DFT results

We ran r²SCAN on the 193Ir Mössbauer effect in monoclinic IrLiNa2O4 in P2/m, #10 and found that its isomer shift against Ir metal (Ir) is 0.05 mm/s.

When C1b AuMnSb is calculated with r²SCAN, the reflectance (450 nm) is 50 %, the reflectance (550 nm) is 48 %, the reflectance (633 nm) is 47 % and the reflectance (650 nm) is 47 %.

We ran r2SCAN+U on monoclinic Ca2Mn2Si4O11(OH)4·2H2O in C2, #5 and found that its elastic constant (C11) is 128 GPa, its elastic constant (C12) is 51.3 GPa, its elastic constant (C13) is 57.9 GPa, its elastic constant (C22) is 130 GPa, its elastic constant (C23) is 42.7 GPa and its elastic constant (C33) is 184 GPa.

We ran r2SCAN+rVV10 on orthorhombic BiInSr in Pnma, #62 and found that its sunlight absorbed by an opaque piece is 55 %, its daylight through a 10 nm film is 22 %, its width of hyperbolic range is 0.00 eV and its mean interband ε2 from 800 to 2500 nm is 10.

We ran r²SCAN on HfZnGe2 in P4/nmm and found that its mean Bader basin volume (Hf) is 14.3 Å³, its mean Bader basin volume (Zn) is 13.9 Å³ and its mean Bader basin volume (Ge) is 19.7 Å³.

We ran r2SCAN shifted to the HSE06 gap on trigonal V2LuK2RbO8 in P-3m1, #164 and found that its onset of direct absorption at 1 per μm is 5.12 eV, its calculated onset above band gap is 0.12 eV, its onset of direct absorption at 10 per μm is 5.34 eV, its direct absorption at 589 nm is 0.00 per μm and its efficiency of an ideal solar cell 0.5 μm thick by direct absorption is 0.0 %.

We ran r²SCAN on Zr5BN4 in I4/m and found that its plasma frequency is 5.61 eV, its rms Fermi velocity is 7.76 ×10⁵ m/s, its resistivity times mean free path is 12.7 ×10⁻¹⁶ Ω m², its lowest plasma frequency is 5.16 eV, its highest plasma frequency is 6.42 eV and its resistivity times mean free path along best axis is 9.83 ×10⁻¹⁶ Ω m².

We ran r²SCAN on La3Pd4Ag2 in C2/m and found that its electrons per atom (filled shells, La 5d) is 2.0, its band centre from the Fermi level (filled shells, La 5d) is -2.38 eV, its electrons per atom (filled shells, La 4f) is 0.2, its band centre from the Fermi level (filled shells, La 4f) is -2.27 eV, its electrons per atom (filled shells, Pd 4d) is 9.3 and its band centre from the Fermi level (filled shells, Pd 4d) is -2.98 eV.

We ran r²SCAN on trigonal RuLiCs2H6 in P-3m1, #164 and found that its electron density of states mass is 4.5 m_e, its effective density of conduction states at 300 K is 2.4e+20 per cm³, its distance to the next conduction band of its spin is 2.12 eV, its distance to the conduction bottom of the other spin is 1.97 eV, its hole mass is 16 m_e and its hole density of states mass is 8.5 m_e.

We ran r²SCAN on rhombohedral HfScN2 in R-3m, #166 and found that its mean Bader charge (Sc) is 1.77 e, its mean Bader charge (Hf) is 2.16 e and its mean Bader charge (N) is -1.97 e.

We ran HSE06 on Ba2Cu3O4F2 in I4/mmm and found that its sizes of the largest moments within atomic spheres (Cu) is 0.69 μB.

When rhombohedral Ga4HgP4Se in R3m, #160 is calculated with HSE06, the calculated band gap is 1.6 eV.

When orthorhombic LaOS in Cmce, #64 is calculated with HSE06, the calculated band gap is 2.5 eV. In the lab, LaOS (Cmce) shows a band gap of 2.56 eV (powder, diffuse reflectance).

When monoclinic BaCrO4 (barium chromate(VI)) in P21/c, #14 is calculated with r2SCAN shifted to the HSE06 gap, the onset of direct absorption at 1 per μm is 4.41 eV, the calculated onset above band gap is 0.04 eV, the onset of direct absorption at 10 per μm is 4.53 eV, the direct absorption at 589 nm is 0.00 per μm and the efficiency of an ideal solar cell 0.5 μm thick by direct absorption is 0.0 %.

We ran r2SCAN+U shifted to the HSE06 gap on Na2V(SO4)F3 in P-1 and found that its refractive index at 589 nm (at 52° from c) is 1.53, its refractive index at 589 nm (at 37° from a) is 1.55 and its refractive index at 589 nm (at 43° from b) is 1.57.

When Ti2AlSn3 in Amm2 is calculated with r²SCAN, the interband ε2 (0.5 eV) is 47, the interband ε2 (0.75 eV) is 28, the interband ε2 (1 eV) is 27, the interband ε2 (1.25 eV) is 26, the interband ε2 (1.5 eV) is 23 and the interband ε2 (2 eV) is 23.

We ran r²SCAN on orthorhombic Ga2MnSc in Cmcm, #63 and found that its shear modulus is 60.7 GPa, its Young's modulus is 149 GPa, its Poisson ratio is 0.22, its density is 5.88 g/cm³, its hydrostatic bulk modulus is 89.5 GPa and its universal anisotropy index is 0.43.

When Ba5Pd6Ge6 in Im-3m is calculated with r²SCAN, the electrons per atom (filled shells, Ba 5p) is 6.0, the band centre from the Fermi level (filled shells, Ba 5p) is -13.94 eV, the electrons per atom (filled shells, Pd 4d) is 9.4, the band centre from the Fermi level (filled shells, Pd 4d) is -3.31 eV, the electrons per atom (filled shells, Ge 4s) is 1.5 and the band centre from the Fermi level (filled shells, Ge 4s) is -8.72 eV.

When Y3Mg3Rh2Ag in P-62m is calculated with r²SCAN, the interband ε2 (3 eV) is 10 and the interband ε2 (5 eV) is 4.0.

We ran r2SCAN+rVV10 on KBeInI4 in P21/m and found that its energy of formation is -0.9 eV/atom.

We ran r²SCAN on monoclinic W2As3 in P21/m, #11 and found that its mean Bader charge (W) is 0.76 e and its mean Bader charge (As) is -0.51 e.

When orthorhombic In4IrNiSc2 in Amm2, #38 is calculated with r²SCAN, the states at the Fermi level is 0.53 per eV per atom.

When CrIr2 in Pnma is calculated with r²SCAN, the mean Bader basin volume (Cr) is 9.1 Å³ and the mean Bader basin volume (Ir) is 15.8 Å³.

When hexagonal NiLa2P2 in P63/mmc, #194 is calculated with r²SCAN, the energy of formation is -1.5 eV/atom.